Computed values

At the DD-RSH-CAM level, Zn_Cd in monoclinic H₂Cd₂SO₆ (space group C2/c) (1 in every 8 substituted) shows a computed widest gap near the Fermi level of 7.062 eV and a computed gap between filled and empty levels of 7.062 eV.
According to HSE06 hybrid DFT, tetragonal BiNbO₄ (bismuth orthoniobate) (space group I4₁/a) has a computed widest gap near the Fermi level of 4.039 eV and a computed gap between filled and empty levels of 4.039 eV. Measurements on BiNbO4 (phase not stated) find a band gap of 2.6 eV.
At the HSE12s level, Ni_Li in a sheet of LiH₂N (Ni doping level: 25%) shows a computed widest gap near the Fermi level of 3.381 eV, a computed gap between filled and empty levels of 3.381 eV, a net spin moment of the cell of 1 μB and a largest spin moment on one atom of 1.011 μB.
At the r2SCAN meta-GGA level, Sb_Te in monoclinic Ga₂SeTe₂ (space group Cm) (1 in every 14 substituted) shows a computed widest gap near the Fermi level of 1.424 eV and a computed gap between filled and empty levels of 0.000 eV. In experiments on undoped Ga2SeTe2 (defect zincblende with ordered vacancy planes, F-43m), the band gap is 1.22 eV (optical transmission and reflectance).
According to DD-r²SCANH, rhombohedral ZnIn₂MnO₆ (space group R3) has a computed widest gap near the Fermi level of 3.555 eV, a computed gap between filled and empty levels of 3.555 eV and a largest spin moment on one atom of 2.792 μB.
According to TASK, Liᵢ× in trigonal HfSn₂S₆ (space group P-3m1) (cell size N_atoms = 36) has a computed widest gap near the Fermi level of 1.958 eV and a computed gap between filled and empty levels of 0.000 eV.
According to HSE06 hybrid DFT, Cd substituting for Ag (site 2 of 2) in Ag3AsS4 (space group Pmn21) (1 in 12) (remark: doubtful) has a computed widest gap near the Fermi level of 0.959 eV.
At the HSE06 hybrid DFT level, As_S (site 2 of 2) in rhombohedral Sc₃InS₆ (space group R3) (As doping level: 4.17%) shows a computed widest gap near the Fermi level of 1.321 eV, a computed gap between filled and empty levels of 1.321 eV, a net spin moment of the cell of 1 μB and a largest spin moment on one atom of 0.455 μB.
According to DD-RSH-CAM, a neutral Zr vacancy in ZrSHCl (space group R3m) (28-atom cell) has a computed widest gap near the Fermi level of 2.555 eV and a computed gap between filled and empty levels of 0.000 eV.
At the DFT-LDA level, cubic SrSiO₃ (strontium metasilicate) (space group Pm-3m) shows a computed widest gap near the Fermi level of 2.897 eV and a computed gap between filled and empty levels of 2.897 eV.
According to DD-PBE0, a neutral Tl vacancy in Tl3BO3 (space group P63/m) (28-atom cell) has a computed widest gap near the Fermi level of 1.667 eV and a computed gap between filled and empty levels of 0.000 eV.
At the HSE06 hybrid DFT level, Bi_Mg in chalcopyrite magnesium silicon diphosphide (space group I-42d) (1 in every 16 substituted) shows a computed widest gap near the Fermi level of 0.983 eV and a computed gap between filled and empty levels of 0.000 eV. When undoped MgSiP2 (chalcopyrite, I-42d) is measured, the band gap is 2.34 eV (UV-vis-NIR transmittance).